DFT results

compound & space group & case & theory & remark & magnetic moment per atom [μB per atom] & observed \\
\hline
V$_{2}$FePt$_{9}$ & P4/mmm & - & r²SCAN & - & 0.62 & - \\
Cs$_{2}$NaVI$_{6}$ & P$\bar{3}$m1 & - & r2SCAN+SOC & - & 0.20 & - \\
Ba2LaRuO6 & R-3 & +1.6% uniaxial strain along [1-100], other dimensions held & HSE & - & 0.30 & - \\
MnCoP & P$\bar{6}$2m & on the lattice of MnRhP & HSE12s & - & 2.19 & unstrained MnCoP (Pnma): net moment 1.01 μB/atom (from the magnetisation) \\
MnCo$_{2}$Ni & P4/mmm & - & PBEsol+SOC & - & 0.90 & - \\
Co$_{3}$Ni$_{4}$ & I4/mmm & at 6 GPa & r²SCAN & - & 1.16 & - \\
BaLaMn$_{2}$S$_{5}$ & P4/mmm & - & GGA-PBEsol & - & 0.94 & - \\
CaMnO3 & Pm-3m & - & optB88-vdW & not the ground state & 0.60 & - \\
DyAgCu$_{4}$ & F$\bar{4}$3m & on the lattice of UAgCu4 & GGA-PBEsol & - & 0.81 & unstrained DyAgCu4 (AuBe5 type, F-43m): saturation moment per atom 1.47 μB (polycrystal, 4.2 K, extrapolated to infinite field, Faraday magnetization) \\
C15 PuNi2 & Fd-3m & - & PBEsol+SOC & - & 1.51 & - \\
Mn$_{3}$GaVSe$_{8}$ & R3m & +1% biaxial strain in the (0001) plane & r²SCAN & doubtful & 0.54 & - \\
MnPtCoGe & F$\bar{4}$3m & - & LDA & - & 1.22 & - \\
CuFe8Pt & Cmmm & - & GGA-PBEsol & - & 1.94 & - \\
Mn$_{6}$FeAlO$_{2}$ & Fm$\bar{3}$m & - & PBEsol+SOC & - & 2.09 & - \\
Nb$_{4}$Mo$_{3}$Co$_{2}$ & P$\bar{3}$m1 & - & r²SCAN & - & 0.38 & - \\
Mn$_{3}$CoPd$_{2}$ & P4/mmm & - & GGA-PBEsol & - & 2.25 & - \\